{"compound": "monoclinic O₂Zr(010)", "space_group": "P2₁/c", "system": "10.4 Å slab", "method": "LDA", "calculated band-gap energy [eV]": 2.13, "measured": "bulk O2Zr (P21/c): band gap = 5.5 eV"}
{"compound": "PbS", "system": "(001) film, about 15 Å thick, with Sn for the outermost Pb", "method": "HSE06", "calculated band-gap energy [eV]": 0.95}